tetragonal BeCN₂ in I4̄m2, no. 119 by r2SCANh -> total magnetic moment per atom 0.00 μ_B/atom
tetragonal Tl₈SeSBr₄ in I4̄, no. 82 by DD-RSH-CAM with spin-orbit coupling -> theoretical energy by which the lowest direct gap exceeds the band gap with the DD-RSH-CAM functional 0.08 eV
cubic NbTaBa₂O₆ in Fm3̄m, no. 225 by r²SCAN -> intermediate-to-maximum principal plasma frequency ratio 1, fraction of incident solar radiation absorbed by a flat surface 52 %, visible light transmittance of a film 10 nm thick 90 %, localized surface plasmon resonance quality factor −ε1/ε2 at 633 nm 0.51, R(633 nm) 35 %, CIELAB a* − b* 15
TaC in R-3m by r²SCAN -> volume per atom 11.5 Å³/atom; vs expt.: TaC (Fm-3m): volume = 11.04 Å³/atom (diffraction)
orthorhombic Ni₃Fe₃Mn₂ in Pmm2, no. 25 by r²SCAN -> shear modulus G 69 GPa, Young's modulus (Y) 181 GPa
Mg2AlSbN4 in Pmn21 by r²SCAN -> crystallographic density Dx 4.20 g/cc, energy relative to the most stable decomposition products 20 meV per atom, cohesive energy 4.39 eV per atom
AgBaHfTaO6 in R3, temperature: 300 by Boltzmann equation in PET-MAD, on a structure that the potential relaxed and DFT didn't -> fractional contribution of the wave-like channel to κph at T = 300 K from the BTE using a machine-learning potential (MLP) 20.92 %, relative weight of the four-phonon channel in the scattering of phonons that carry heat, from MLIP-based Boltzmann transport at 300 K 18.1 %, mean free path above which phonons carry half of the heat at 300 K (Boltzmann transport, machine-learned potential) 2.1 nm, BTE-calculated a-axis lattice thermal conductivity κL at T = 300 K using a machine learning potential (MLP) 2.79 W/(m·K), bb component of the lattice thermal conductivity tensor at 300 K (BTE with MLIP force constants) 2.79 W/(m·K), c-axis lattice thermal conductivity at 300 K from the Boltzmann transport equation with a machine-learned potential 2.72 W/(m·K)
trigonal Be₂Ni₃Si in P3̄m1, no. 164 by r²SCAN -> formation energy per atom -0.50 eV per atom
Na2BiSbSe4 in P21/c, (141) surface by r²SCAN -> surface formation energy 0.28 J m⁻²
trigonal W₄As₂Se₁₁ in P3, no. 143 by TASK -> theoretical smallest vertical gap minus fundamental gap at the TASK level 0.09 eV
tetragonal ZrScSb in I4/mmm, no. 139 by r2SCAN+rVV10 -> volume per atom 22.8 Å³/atom
monoclinic GeSiB₅ in C2/m, no. 12, (101̄)-oriented surface by r2SCAN+rVV10 (remark: may be polar) -> surface formation energy 2.46 J m⁻²
monoclinic P₄Se₃ in P2₁/m, no. 11 by HSE06 -> theoretical energy band gap 2.57 eV
Ga2Al4S9 in Cmc21 by r²SCAN -> formation energy per atom -1.09 eV per atom
rhombohedral RuSn₃In₃Si₂AsO₈ in R3, no. 146 by r2SCAN, on the structure from r2SCANh, of the electrons alone, at long wavelengths -> n (r²SCAN) 2.850, optical birefringence from the r2SCAN functional 0.040
cubic ReWTi₂ in Fm3̄m, no. 225, (311)-oriented surface by PBEsol -> surface formation energy 2.74 J m⁻²
trigonal Cd₂Mg₈SeS₉ in P3m1, no. 156 by r²SCAN -> shear modulus G 19 GPa, Young's modulus (Y) 52 GPa
La2ZrTiO4N2 in P21 by r²SCAN -> volume per atom 13.2 Å³/atom
Rh3Zn2Al in Cmmm by r²SCAN -> formation energy per atom -0.72 eV per atom
orthorhombic Ru₈La₃B₆ in Fmmm, no. 69 by r²SCAN -> total magnetic moment per atom 0.00 μ_B/atom
rhombohedral MoTi₃C₄ in R3̄m, no. 166 by r²SCAN -> volume per atom 10.1 Å³/atom
rhombohedral Al₂SrGeO₆ in R3̄, no. 148 by r²SCAN -> formation energy per atom -2.88 eV per atom
rhombohedral Pb₆TeO₁₂ in R3, no. 146 by HSE06 -> theoretical smallest valence-to-conduction band separation at the same k-point 2.15 eV, theoretical band gap in the presence of spin-orbit coupling 2.04 eV
zeta-Mn₂N by r²SCAN -> average 400–700 nm optical absorption per particle volume for a small spherical nanoparticle in water 16.0 μm² per μm³
rhombohedral NbTi₃Hg₃AgO₁₂ in R3̄, no. 148 by r²SCAN -> volume per atom 11.8 Å³/atom
trigonal AlTl₃Si₂Te₆ in P3̄1c, no. 163 by r2SCAN+rVV10 -> incompressibility 32 GPa
orthorhombic In₄TeSe₂ in Pnnm, no. 58 by r2SCAN+rVV10 -> incompressibility 34 GPa
chalcopyrite CuBS₂ by TASK -> theoretical smallest vertical gap minus fundamental gap at the TASK level 0.00 eV
rhombohedral Ni₄SrO₈ in R3̄m, no. 166, temperature: 300 by Boltzmann equation in PET-MAD, on a structure that the potential relaxed and DFT didn't -> fractional contribution of the wave-like channel to κph at T = 300 K from the BTE using a machine-learning potential (MLP) 18.51 %, relative weight of the four-phonon channel in the scattering of phonons that carry heat, from MLIP-based Boltzmann transport at 300 K 3.6 %, mean free path above which phonons carry half of the heat at 300 K (Boltzmann transport, machine-learned potential) 5.9 nm, BTE-calculated a-axis lattice thermal conductivity κL at T = 300 K using a machine learning potential (MLP) 4.92 W/(m·K), bb component of the lattice thermal conductivity tensor at 300 K (BTE with MLIP force constants) 4.92 W/(m·K), c-axis lattice thermal conductivity at 300 K from the Boltzmann transport equation with a machine-learned potential 2.27 W/(m·K)
cubic AgSbO₃ in F4̄3m, no. 216 by HSE06 -> theoretical smallest valence-to-conduction band separation at the same k-point 1.99 eV; vs expt.: AgSbO3 (Fd-3m): band gap = 2.3 eV (powder, spectroscopic ellipsometry)
monoclinic PbAs₂Po₄ in C2/m, no. 12 by r2SCAN+rVV10 -> volume per atom 33.1 Å³/atom
LuB12 in Fm-3m, (100) surface by r²SCAN -> surface formation energy 2.71 J m⁻²